Calculated properties

Q: What does r2SCAN give for RuLa2CsTe2 [P-3m1]?
A: The mean atomic volume is 37.3 Å³/atom.

Q: What does r2SCAN give for GaLa2Ca [P4/mmm]?
A: The rigidity modulus is 23 GPa and the Young modulus is 57 GPa.

Task: estimate the r²SCAN+rVV10 result for AgGaCl4 (silver tetrachlorogallate) [P21/c].
Answer: bulk elastic modulus 16 GPa

Task: estimate the r²SCAN+U result for WFe2MgSr6O14 [C2] (remark: the magnetic order is undecided).
Answer: magnetic moment 0.33 Bohr magnetons per atom

Task: estimate the r2SCAN result for a dilute As dopant in Ir3NiSi4 [P21/m].
Answer: solution energy of As relative to its pure element -0.09 eV, solution energy of As at the solubility limit 0.37 eV, As impurity relaxation volume Ω_rel 3.0 Å^3 and excess of the dissolution enthalpy at saturation over its element-referenced value 0.46 eV

Task: estimate the r2SCAN result for the (102) surface of HfMoCo2Si2 [Pmc21] (remark: on the HfSi side of (102), next to Co, Hf and Si).
Answer: r2SCAN E_act for surface dissociation of N2 (gas-phase initial state) 0.12 eV

Q: What does r2SCAN give for ZrTeF2 [P4/nmm]?
A: The mean atomic volume is 18.3 Å³/atom.

Q: What does r²SCAN+rVV10 give for the (100) In7Cl9 surface [Pa-3]?
A: The surface energy per unit area is 0.18 J m⁻².

Q: What does r²SCAN+U give for a (100)-oriented surface of WO3 (tungsten(VI) oxide) [P212121] (on: cation)?
A: The adsorption energy E_ads of H2O on a surface metal or metalloid cation is -1.26 eV, the adsorption energy E_ads of NH3 on a surface metal or metalloid cation is -1.66 eV and the E_ads(H2O) − E_ads(NH3) on a metal or metalloid ion is 0.40 eV.

Task: estimate the HSE06 result for Ge2TeO6 [P31m].
Answer: calculated Eg^dir 3.27 eV

Q: What does HSE06+D3 give for MoSe2 (molybdenum diselenide) [P-6m2]?
A: The magnetic moment is 0.00 Bohr magnetons per atom.

Q: What does r2SCAN give for BaTi15C12O6 [C2/m]?
A: The magnetic moment is 0.00 Bohr magnetons per atom.

Q: What does r2SCAN give for HfTiCu [P63/mmc]?
A: The magnetic moment is 0.49 Bohr magnetons per atom.

Q: What does r2SCAN give for La3O7 [P21/m] (remark: the magnetic order is undecided)?
A: The magnetic moment is 0.10 Bohr magnetons per atom.

Task: estimate the r2SCAN result for GaTi2Hf [Cmcm].
Answer: bulk elastic modulus 109 GPa

Q: What does HISS give for YBaHO2 [Imma]?
A: The band gap calculated with HISS is 5.10 eV and the calculated difference between the lowest direct and fundamental band gaps (E_dir − Eg) in HISS is 0.61 eV.

Q: What does r2SCAN give for Ir2Ba3O9 [P63/mmc]?
A: The formation energy from the elements is -1.88 eV atom⁻¹.

Task: estimate the PBEsol ΔSCF, scaled to measurement result for AlLaSr2O5 [Ima2].
Answer: predicted lowest Ce³⁺ 4f → 5d excitation energy 2.79 eV

Task: estimate the r²SCAN+rVV10 result for AlThBa [R-3m].
Answer: formation energy from the elements -0.01 eV atom⁻¹

Q: What does r2SCAN give for Au2Zr4C3 [P4/mmm] (remark: the magnetic order is undecided)?
A: The magnetic moment is 0.07 Bohr magnetons per atom.

Task: estimate the r2SCAN result for a (001)-oriented surface of Pb2MoO5 (dilead molybdate) [C2/m].
Answer: surface energy per unit area 0.38 J m⁻²

Task: estimate the r2SCAN result for Cd2PI [Pna21].
Answer: magnetic moment 0.00 Bohr magnetons per atom

Task: estimate the r²SCAN+rVV10 result for Ta7Se2S [P4/nmm].
Answer: bulk elastic modulus 93 GPa

Task: estimate the G0W0@r²SCAN result for Sb2O8STe [P-1].
Answer: calculated difference between the direct and fundamental G0W0 band gaps without excitonic effects 0.22 eV

Task: estimate the r2SCAN result for Lu6Nb3C8 [P1].
Answer: rigidity modulus 117 GPa and Young modulus 277 GPa

Q: What does r2SCAN give for SrBaSiO4 [P212121]?
A: The formation energy from the elements is -3.29 eV atom⁻¹.

Q: What does r²SCAN+U+rVV10 give for Mn6BiPbCaNaO16 [Pm]?
A: The ρ_calc is 5.69 g/cm³ and the energy relative to competing phases is 18 meV per atom.

When SrHfO3 (Pnma) is measured, the band gap is 6.1 eV (film, spectroscopic ellipsometry).
Task: estimate the HSE06 result for SrHfO3 [Pnma].
Answer: calculated Eg^dir 5.86 eV and bandgap calculated with spin–orbit coupling (SOC) 5.75 eV

Task: estimate the r2SCAN result for the (01-11) Cd6Ag8Pt3Ba2 surface [R-3m].
Answer: surface energy per unit area 0.81 J m⁻²

In experiments on CdAs2 (I4122), the band gap is 1.0 eV (approximate value, crystalline).
Q: What does HSE06 give for CdAs2 (cadmium diarsenide) [I4122]?
A: The calculated Eg^dir is 1.50 eV and the bandgap calculated with spin–orbit coupling (SOC) is 0.92 eV.

Q: What does HSE06 give for ZnAl2SiN4 [Pc]?
A: The calculated bandgap is 5.07 eV.

Task: estimate the r2SCAN result for AlGeVO5 [Pnma].
Answer: mean atomic volume 11.8 Å³/atom